Calculations on RhCuAl₂ (P4/mmm) (-2% biaxial strain in the (001) plane) with PET-OMAD-S (machine-learned potential) (remark: without LO-TO splitting) yield an ω_max(Γ) of 357 cm^-1.
Calculations on In₂O (Pn-3m) with GGA-PBEsol (remark: without LO-TO splitting) yield an ω_max(Γ) of 316 cm^-1.
Calculations on TlInP2 (R3m) with MACE-MPA-0+D3(BJ) (machine-learned potential) (remark: without LO-TO splitting) yield an ω_max(Γ) of 321 cm^-1.
Calculations on Pb2HfTiO6 (P4/mmm) with SevenNet-0 (machine-learned potential) (remark: without LO-TO splitting) yield an ω_max(Γ) of 715 cm^-1.
With r²SCAN, we obtain for GaAlBAs3 (P3m1) (remark: without LO-TO splitting) an ω_max(Γ) of 632 cm^-1.
With MACE-MPA-0 (machine-learned potential), we obtain for AgCu₂In (F-43m) (remark: without LO-TO splitting) an ω_max(Γ) of 165 cm^-1.
With GGA-PBEsol, we obtain for AgCuAl₂ (P3m1) (remark: without LO-TO splitting) an ω_max(Γ) of 336 cm^-1.
Calculations on SnGeTe₂ (R-3m) (+3.6% biaxial strain in the (0001) plane) with LDA (remark: without LO-TO splitting) yield an ω_max(Γ) of 137 cm^-1.
Calculations on CsCl-type RuHf with GGA-PBEsol (remark: without LO-TO splitting) yield an ω_max(Γ) of 172 cm^-1.
With LDA, we obtain for zinc-blende CdO (-1% biaxial strain in the (110) plane) (remark: without LO-TO splitting) an ω_max(Γ) of 366 cm^-1. Measurements on unstrained CdO (rocksalt, Fm-3m) find a highest zone-centre phonon of 262 cm⁻¹ (infrared measurements).
With GGA-PBEsol, we obtain for lonsdaleite Ge (remark: without LO-TO splitting) an ω_max(Γ) of 289 cm^-1. Experimentally, it has a highest zone-centre phonon of 299 cm⁻¹ (4-layer polytype, powder, Raman).
Calculations on alpha′-Ag3In (Pm-3m) with MACE-MPA-0 (machine-learned potential) (remark: without LO-TO splitting) yield an ω_max(Γ) of 132 cm^-1.
Calculations on Rb3Sb2Cl9 (P321) with LDA (remark: without LO-TO splitting) yield an ω_max(Γ) of 310 cm^-1.
With MACE-MPA-0 (machine-learned potential), we obtain for CrW₂CN₂ (Imm2) (remark: not the ground state; without LO-TO splitting) an ω_max(Γ) of 602 cm^-1.
With r²SCAN, we obtain for NaAgSc₂Te₄ (P4/mmm) (remark: without LO-TO splitting) an ω_max(Γ) of 237 cm^-1.
Calculations on AlN (F-43m) (+1% biaxial strain in the (111) plane) with MACE-MPA-0+D3(BJ) (machine-learned potential) (remark: without LO-TO splitting) yield an ω_max(Γ) of 628 cm^-1. Measurements on AlN (F-43m) find a highest zone-centre phonon of 646 cm⁻¹ (film, infrared spectroscopic ellipsometry).
With GGA-PBEsol, we obtain for BaF₂ (Fm-3m) (on the lattice of SrF2) (remark: without LO-TO splitting) an ω_max(Γ) of 346 cm^-1. In experiments on unstrained BaF2 (fluorite, Fm-3m), the highest zone-centre phonon is 240.9 cm⁻¹ (single crystal, 300 K, Raman spectroscopy).
Calculations on SrIn₂As₂ (P6₃/mmc) (-3.6% uniaxial strain along [11-20], other dimensions held) with MACE-MPA-0 (machine-learned potential) (remark: without LO-TO splitting) yield an ω_max(Γ) of 196 cm^-1.
Calculations on Ag₃Cu₃Al₂ (R-3m) with EAM (force field) (remark: without LO-TO splitting) yield an ω_max(Γ) of 241 cm^-1.
With EAM (force field), we obtain for TiTaCu6 (Pmm2) (remark: doubtful: it relaxed to a cell whose proportions differ from the given one's by over 8%; without LO-TO splitting) an ω_max(Γ) of 295 cm^-1.
With GGA-PBEsol, we obtain for Cd₅SeTe₄ (R3m) (remark: without LO-TO splitting) an ω_max(Γ) of 183 cm^-1.
Calculations on Cd2ZnTe3 (I-4m2) with PET-OMAD-S+D3(BJ) (machine-learned potential) (remark: without LO-TO splitting) yield an ω_max(Γ) of 187 cm^-1.
With PET-MAD-S 1.6+D3(BJ) (machine-learned potential), we obtain for BaCdF₂Cl₂ (R-3m) (remark: without LO-TO splitting) an ω_max(Γ) of 330 cm^-1.
With GGA-PBEsol, we obtain for YScN₂ (P4/mmm) (remark: without LO-TO splitting) an ω_max(Γ) of 527 cm^-1.